First-principles data

Q: What does DFT-LDA give for MgAl4(0 1 0) (P-1) (d_slab = 4.7 Å)?
A: The calculated band gap is 0.00 eV.

Task: estimate the PW91 result for red ZnP2.
Answer: calculated band gap 1.41 eV
Experiment gives ZnP2 (P41212) a band gap of 2.14 eV (300 K, indirect absorption edge).

Task: estimate the HSE result for zincblende InN(1 1 0) (d_slab = 10.7 Å).
Answer: calculated band gap 1.01 eV
In experiments on bulk InN (zincblende, F-43m), the band gap is 0.61 eV (direct).

Task: estimate the GGA-PBEsol result for Ga2BAsSb2(1 0 0) (Imm2) (d_slab = 7.9 Å) (remark: doubtful: the gap is so narrow that the bands may be crossed or inverted).
Answer: calculated band gap 0.05 eV

Task: estimate the GGA-PBEsol result for rutile SnO2 (P42/mnm).
Answer: calculated band gap 0.92 eV
In experiments on SnO2 (P42/mnm), the band gap is 3.6 eV (n-type).

Task: estimate the BLYP result for MgCdSSe (P3m1).
Answer: calculated band gap 1.92 eV

Q: What does RPBE give for CuTaO3(11-20) (R-3c) (d_slab = 5.2 Å)?
A: The calculated band gap is 2.10 eV.
When bulk CuTaO3 (R-3c) is measured, the band gap is 2.23 eV (powder, diffuse reflectance).

Task: estimate the GGA-PBEsol result for rocksalt PbSe(0 0 1) (Fm-3m) (d_slab = 15.3 Å).
Answer: calculated band gap 0.58 eV
When bulk PbSe (Fm-3m) is measured, the band gap is 0.27 eV (approximate).

Task: estimate the PBE+D3(BJ) result for ordered Na0.5Li0.5O2(1 1 0) (P2/m) (d_slab = 10.2 Å).
Answer: calculated band gap 0.00 eV

Q: What does GGA-PBE give for an atomically thin sheet of HfSn2Se6 (C2/m) (1 ML)?
A: The calculated band gap is 0.36 eV.

Q: What does GGA-PBEsol give for Li2CaNb2O7 (Cmcm)?
A: The calculated band gap is 2.00 eV.

Q: What does HSE06@PBE give for ordered Mg0.5Zn0.5O(11-20) (P3m1) (d_slab = 8.2 Å)?
A: The calculated band gap is 3.90 eV.
Measurements on Mg0.5Zn0.5O (alloy) find a band gap of 4.5 eV (film).